DFT results

tetragonal Ti5Fe (space group P4/mmm) | r2SCAN | density of states within about 0.2 eV of the Fermi level 1.123 states/eV per atom
tetragonal LaRu2Si2N (space group I4/mmm), +1.5% [110] uniaxial strain | HSE12s | density of states within about 0.2 eV of the Fermi level 0.124 states/eV per atom | energy relative to the unstrained cell 2.320 meV/atom | uniaxial stress, positive in tension 3.206 GPa
orthorhombic V5Ir (space group Cmmm) | r2SCAN+SOC | density of states within about 0.2 eV of the Fermi level 0.725 states/eV per atom
monoclinic HfTeSe (space group C2/m), at 4 gigapascals | rVV10 | density of states within about 0.2 eV of the Fermi level 0.172 states/eV per atom
tetragonal ScRhPt2 (space group P4/mmm), +2% axial strain along [100] at fixed cross-section | revTPSS | density of states within about 0.2 eV of the Fermi level 0.831 states/eV per atom | mean Fermi velocity 4.246 10⁵ m/s | energy relative to the unstrained cell 5.560 meV/atom | uniaxial stress, positive in tension 6.291 GPa
orthorhombic PdAgO2 (space group Pmmm), +2% biaxial strain parallel to (001), zero out-of-plane strain | r2SCAN | density of states within about 0.2 eV of the Fermi level 0.407 states/eV per atom | mean Fermi velocity 3.354 10⁵ m/s | energy relative to the unstrained cell 8.855 meV/atom | mean in-plane stress, positive in tension 4.945 GPa
tetragonal NbPd2Al3 (space group P4/mmm) | TM | density of states within about 0.2 eV of the Fermi level 0.326 states/eV per atom
Cu2Sb-type MnAlGe (space group P4/nmm), +2% isotropic strain within the (110) plane | HSE06 | density of states within about 0.2 eV of the Fermi level 0.255 states/eV per atom | spin polarisation near the Fermi level -4.34 % | largest spin moment on one atom 3.915 μB; vs experiment: unstrained MnAlGe (P4/nmm): ordered moment 1.4 μB (powder, for Mn, neutron diffraction)
orthorhombic Sr2CuO3 (space group Immm), -1% isotropic strain within the (010) plane | r2SCAN | density of states within about 0.2 eV of the Fermi level 0.112 states/eV per atom | energy relative to the unstrained cell 1.931 meV/atom | mean in-plane stress, positive in tension -2.176 GPa
rhombohedral FePtO3 (space group R-3) | TASK (remark: not the ground state) | density of states within about 0.2 eV of the Fermi level 0.729 states/eV per atom | largest spin moment on one atom 3.918 μB
cubic AgCuSb (space group F-43m) | r2SCAN | density of states within about 0.2 eV of the Fermi level 0.350 states/eV per atom | mean Fermi velocity 9.581 10⁵ m/s
TiSi4C5 (space group Cm) | HSE06 | density of states within about 0.2 eV of the Fermi level 0.200 states/eV per atom
orthorhombic Zr2Ti3VO2 (space group Imm2), -2.4% [010] uniaxial strain | WC | density of states within about 0.2 eV of the Fermi level 0.651 states/eV per atom
tetragonal In4Co (space group I4/m), with the lattice vectors of Mg4Co | PBEsol | density of states within about 0.2 eV of the Fermi level 0.679 states/eV per atom
orthorhombic CrNi2 (space group Cmcm) | r2SCAN+rVV10 | density of states within about 0.2 eV of the Fermi level 0.739 states/eV per atom
trigonal HfNbSi2C4 (space group P3m1), -0.75% isotropic strain within the (0001) plane | PBEsol | density of states within about 0.2 eV of the Fermi level 0.384 states/eV per atom | energy relative to the unstrained cell 1.562 meV/atom | mean in-plane stress, positive in tension -2.651 GPa
tetragonal Ni2B (space group I4/mcm), at 8 gigapascals | LAK | density of states within about 0.2 eV of the Fermi level 0.570 states/eV per atom
tetragonal TiRh2Cu (space group P4/mmm) | WC | density of states within about 0.2 eV of the Fermi level 0.934 states/eV per atom | mean Fermi velocity 2.687 10⁵ m/s
trigonal Sn2SiGe3 (space group P3m1) | optB88-vdW | density of states within about 0.2 eV of the Fermi level 0.063 states/eV per atom
PdAlF6 (space group C2/m) | r2SCAN | density of states within about 0.2 eV of the Fermi level 0.670 states/eV per atom
AlB2-type YSi2 | LDA | density of states within about 0.2 eV of the Fermi level 0.579 states/eV per atom | mean Fermi velocity 6.937 10⁵ m/s
hexagonal LaAgSb (space group P-6m2) | PBEsol | density of states within about 0.2 eV of the Fermi level 0.790 states/eV per atom | mean Fermi velocity 3.301 10⁵ m/s | shear modulus (Hill average) 42.08 GPa | Young's modulus (Hill average) 106.1 GPa | Drude plasma energy (mean over directions) 3.252 eV | Drude plasma energy (in the basal plane) 3.244 eV
monoclinic TiTaAl2 (space group P2/m) | AM05 | density of states within about 0.2 eV of the Fermi level 0.915 states/eV per atom | mean Fermi velocity 2.776 10⁵ m/s
tetragonal ScMnAsO (space group P4/nmm), -0.5% isotropic strain within the (001) plane | HSE06 | density of states within about 0.2 eV of the Fermi level 0.142 states/eV per atom | spin polarisation near the Fermi level 14.00 % | largest spin moment on one atom 4.385 μB
Zr3HfN2 (space group Amm2) | MS-PBEl | density of states within about 0.2 eV of the Fermi level 0.457 states/eV per atom
monoclinic HfMoTi2Si4 (space group Pm) | r2SCAN+SOC | density of states within about 0.2 eV of the Fermi level 0.490 states/eV per atom
tetragonal FeAlGe (space group P4/nmm), +2.25% [110]/[001] shear strain | PBEsol | density of states within about 0.2 eV of the Fermi level 0.640 states/eV per atom | energy relative to the unstrained cell 1.337 meV/atom | shear stress 1.372 GPa
Nb8Tl (space group Fmmm), on the lattice of Nb8Al | HSE06 | density of states within about 0.2 eV of the Fermi level 0.664 states/eV per atom
orthorhombic MgHfAg4 (space group Cmmm), at 6 gigapascals | OFR2 | density of states within about 0.2 eV of the Fermi level 0.376 states/eV per atom
tetragonal YGaSi2 (space group P4/mmm) | PBEsol | density of states within about 0.2 eV of the Fermi level 0.381 states/eV per atom | shear modulus (Hill average) 43.26 GPa | Young's modulus (Hill average) 111.4 GPa | elastic constant C11 131.8 GPa | elastic constant C12 62.03 GPa | elastic constant C13 69.00 GPa
CuAl (space group Pnma), on the lattice of AuAl | HSE06 | density of states within about 0.2 eV of the Fermi level 0.288 states/eV per atom
Zr2RuHg (space group P4/mmm), on the lattice of Zr2RuZn | PBEsol | density of states within about 0.2 eV of the Fermi level 0.745 states/eV per atom | mean Fermi velocity 3.665 10⁵ m/s